r²SCAN+rVV10 predicts that hcp elemental cadmium has a volume of 21 Å³/atom. Measurements on it find a volume of 21.59 Å³/atom (diffraction).

DFT (r2SCAN) predicts that NaBiSe2 [P41212, tetragonal] has a volume of 27 Å³/atom.

r²SCANh predicts that Zn2NiFe3O8 [C2/m, monoclinic] has a volume of 10 Å³/atom.

DFT (r2SCAN) predicts that RhIr4Cd2SiB2 [P4/mbm, tetragonal] has a volume of 13 Å³/atom.

DFT (r2SCAN) gives magnesium aluminium oxide (MgAl2O4) [R-3m, rhombohedral] a volume of 10 Å³/atom. Experiment gives MgAl2O4 (Fd-3m) a volume of 9.87 Å³/atom (diffraction).

DFT (r2SCAN) predicts that Hf5Nb13Sn8C12 [P2/m, monoclinic] (ISPIN = 1) has a volume of 15 Å³/atom.

DFT (r2SCAN) predicts that Ni2Rh3Pt10Ag3 [P-3m1, trigonal] has a volume of 15 Å³/atom.

r²SCAN+rVV10 predicts that CsCuTe [Cmcm, orthorhombic] has a volume of 39 Å³/atom.

hybrid DFT (HSE06) predicts that Li2CaGd4Mg4Si4O16F8 [I4122, tetragonal] has a volume of 12 Å³/atom.

HSEsol gives Cs16Ag7Bi8InBr48 [Fm-3m] a volume of 36 Å³/atom.

r²SCAN+rVV10 predicts that Rb3Ca2F7 [I4/mmm] has a volume of 18 Å³/atom.

DFT (r2SCAN) gives Sr2ZrTiO6 [P21/c, monoclinic] a volume of 13 Å³/atom.

DFT (r2SCAN) gives Th3PuTiN5 [Imm2, orthorhombic] a volume of 16 Å³/atom.

DFT (r2SCAN) predicts that Hf4Ta2InPbB8 [P3m1, trigonal] has a volume of 13 Å³/atom.

r²SCAN+rVV10 predicts that HgAl2SiSe4S2 [P-4, tetragonal] has a volume of 24 Å³/atom.

DFT (r2SCAN) predicts that Co3Ni2Pt4 [C2/m, monoclinic] has a volume of 13 Å³/atom.

DFT (r2SCAN) gives YGeTe3 [C2/m, monoclinic] a volume of 36 Å³/atom.

r²SCANh gives Lu15UW7SbO48 [P1, triclinic] a volume of 12 Å³/atom.

DFT (r2SCAN) predicts that β-NaFeO2-type magnesium tin nitride has a volume of 14 Å³/atom.

DFT (r2SCAN) predicts that Ta2MoC3 [P63/mmc, hexagonal] has a volume of 11 Å³/atom.

DFT (r2SCAN) predicts that CsMg3PTe2 [P42/mmc] has a volume of 33 Å³/atom.

r²SCAN+D4 predicts that Ac7O8Te2 [I4/mmm, tetragonal] has a volume of 25 Å³/atom.

DFT (r2SCAN) predicts that Ti6Ta3Au4C6H [R3m] has a volume of 13 Å³/atom.

DFT (r2SCAN) predicts that Mg5ZnO6 [C2/m, monoclinic] has a volume of 9 Å³/atom.